First-principles data

At the DFT (PBEsol) level, Sn4CdTe5 (space group I4, tetragonal) shows an atomic volume of 30.2 A^3/atom.

According to DFT (r2SCAN), Ag2HgSI2 (space group Cmc21) has an atomic volume of 31.7 A^3/atom. Experimentally, it has a volume of 30.60 Å³/atom (diffraction).

At the DFT (r2SCAN) level, CdCu2GeSe3S (space group Cm, monoclinic) shows an atomic volume of 22.2 A^3/atom.

According to DFT (PBEsol), GaAgBaGe2 (space group I-4m2, tetragonal) has an atomic volume of 22.3 A^3/atom.

According to DFT (PBEsol), Ni5Pt2Pd (space group Cmmm, orthorhombic) has an atomic volume of 12.2 A^3/atom.

According to DFT (PBEsol), Co2AgAl (space group P-6m2) has an atomic volume of 12.7 A^3/atom.

At the PET-OMAD-S (machine-learned potential) level, Sc5GeSe3S2 (space group Cm, monoclinic) shows an atomic volume of 20.5 A^3/atom.

According to PET-OMat-S (machine-learned potential), NiFeHfSi2 (space group I-4m2, tetragonal) has an atomic volume of 13.5 A^3/atom.